Calculated properties

[MACE-MPA-0 (machine-learned potential)] InCuS (Pnma, No. 62) (remark: doubtful: it relaxed to a cell whose proportions differ from the given one's by over 8%): Hill-averaged shear modulus GH = 14.99 GPa, Hill-averaged Young's modulus = 40.42 GPa, highest Γ-point phonon frequency of the simulation cell = 250.5 1/cm, polycrystalline Poisson's ratio ν (Hill average) = 0.348, polycrystalline P-wave velocity = 3.323 km/s, transverse wave speed cT in a polycrystalline solid = 1.602 km/s
[PBEsol+SOC] Co2Ni9As (P4/mmm, No. 123): net magnetic moment μ = 0.65 Bohr magnetons per atom
[vdW-DF-C09] Ge3Se2S (Amm2), -1.6% biaxial strain in the (001) plane: average DOS within approximately ±0.2 eV of the Fermi level = 0.081 states/eV per atom
[hybrid DFT (HSE06)] Ge3Ga2Se3Te3 (R3m, No. 160): average DOS within approximately ±0.4 eV of the Fermi level = 0.167 states/eV per atom
[hybrid DFT (HSE06)] Cu2GaAsSe4 (I-4, No. 82): computed minimum direct energy gap = 1.477 eV, median energy of optical transitions = 3.993 eV
[MEAM (force field)] Cr3Ni5 (Cmmm, No. 65): lowest Γ-point phonon frequency excluding acoustic modes (imaginary reported as negative) = 140.7 1/cm
[hybrid DFT (HSE06)] ordered InSb0.2As0.8 (I4/mmm, No. 139) (remark: doubtful: it includes the strain energy of another functional's geometry): ΔEf = -0.05 eV atom⁻¹
[OFR2] Sc4CAs2 (I4/mmm, No. 139): volume = 18.4 Å³/atom
[TM] Hg3SSe2 (P3m1, No. 156) (remark: doubtful: it includes the strain energy of another functional's geometry): ΔEf = -0.11 eV atom⁻¹
[DFT (r2SCAN)] Cu2NiSn (R3m), at 7.5 GPa: average DOS within approximately ±0.2 eV of the Fermi level = 0.382 states/eV per atom
[MACE-MPA-0 (machine-learned potential)] Fe2Ni9Pb (P4/mmm, No. 123): bulk modulus B = 177 GPa
[DFT (r2SCAN)] CrMoO6 (P4/mmm, No. 123), at 7.5 GPa: relative change in volume ΔV/V0 = -3.132 %
[PET-MAD-S 1.6 (machine-learned potential)] Y2Pt6B (Fm-3m, No. 225) (remark: doubtful: the cell is unstable against strain in DFT): Hill-averaged shear modulus GH = 11.26 GPa, Hill-averaged Young's modulus = 33.02 GPa, second-order elastic constant C11 = 236.8 GPa, second-order elastic constant C12 = 130.8 GPa, second-order elastic constant C44 = 0.59 GPa, polycrystalline Poisson's ratio ν (Hill average) = 0.467
[HSE06+D3] C8H4N2 (P21/c), at 3 GPa: volume = 9.7 Å³/atom [measured: C8H4N2 (P21/c) at ambient pressure: volume 11.77 Å³/atom (293 K, diffraction)]
[rev-vdW-DF2] ordered Sn0.625Ge0.375O (P4mm, No. 99), P4mm order with 33% unlike pairs: computed minimum direct energy gap = 0.850 eV
[hybrid DFT (HSE06)] Sr2NH (Fd-3m), on the lattice of Sr2NF: conduction-band effective mass = 0.68 m₀
[DFT (LDA)] ZnGeO3 (R32): computed minimum direct energy gap = 1.896 eV
[DFT-PBEsol] Mg5PrY2 (I4/mmm, No. 139) (remark: doubtful): net magnetic moment μ = 0.30 Bohr magnetons per atom
[DFT-PBEsol] Co3Ni5Si4 (P3m1), on the lattice of Co3Ni5Ge4 (remark: doubtful): net magnetic moment μ = 0.04 Bohr magnetons per atom
[HSE06@PBE] stannic oxide, sheet: electron affinity = 5.35 eV
[SevenNet-0 (machine-learned potential)] Zr2Ta2C3 (C2/m), at 1.5 GPa: volume = 13.6 Å³/atom
[r²SCAN+D3(BJ)] ordered TiS1.5Te0.5 (P3m1, No. 156), at 2 GPa: cell length a = 3.449 Å, lattice constant c = 11.65 Å, mass density = 4.422 g/cc, mean nearest-neighbor separation = 2.460 Å, shortest S–neighbor distance in the first coordination shell = 2.364 Å, distance from sulfur to the furthest atom in its first coordination sphere = 2.427 Å
[hybrid DFT (HSE06)] hexagonal tungstic oxide (P6/mmm, No. 191), +1.12% shear strain between [1-100] and [0001]: computed bandgap = 1.71 eV [measured: WO3 (hexagonal, P6/mmm): optical gap 3.17 eV (nanostructure, hydrothermal nanosheet film grown with 20% ethanol, UV-Vis Tauc plot)]
[DFT-PBEsol] WMg6 (Fm-3m, No. 225): computed bandgap = 0.00 eV
[DFT (r2SCAN)] ordered Zr0.5Ti0.5PdSi (R3m, No. 160): volume = 17.7 Å³/atom
[hybrid DFT (HSE06)] Mg3BN3 (P4/mmm), +0.75% biaxial strain in the (100) plane: lattice constant c = 7.918 Å, mass density = 2.771 g/cc, mean nearest-neighbor separation = 1.755 Å, shortest Mg–neighbor distance in the first coordination shell = 2.028 Å, distance from magnesium to the furthest atom in its first coordination sphere = 2.260 Å, lattice strain Δd/d0 of the (100) planes = -0.173 % [measured: Mg3BN3 (tetragonal, high-pressure phase): density 2.75 g/cm³]
[DFT (r2SCAN)] Co2NiAl5 (I4mm), +2.4% uniaxial strain along [100]: lattice constant c = 11.96 Å, mass density = 5.225 g/cc, mean nearest-neighbor separation = 2.475 Å, shortest Co–neighbor distance in the first coordination shell = 2.441 Å, distance from cobalt to the furthest atom in its first coordination sphere = 2.996 Å, avg. transverse strain εT = -1.028 %
[HSE06+D3(BJ)] AsSe (P21/c), +1% uniaxial strain along [010]: computed minimum direct energy gap = 2.188 eV
[DFT (r2SCAN)] Mg2Y3 (P4/mmm), at 4.5 GPa: volume = 26.4 Å³/atom
[rVV10] C5H12Cl2N2Pd (P2_12_12_1, No. 19) (remark: doubtful: the cell isn't fully relaxed): reciprocal of the direction-averaged inverse hole effective mass = 4.646 m₀
[hybrid DFT (HSE06)] hexagonal moly disilicide, -3% uniaxial strain along [0001]: computed bandgap = 0.52 eV
[GW (G0W0@r²SCAN)] LiRhS2 (R-3m): computed minimum direct energy gap = 1.823 eV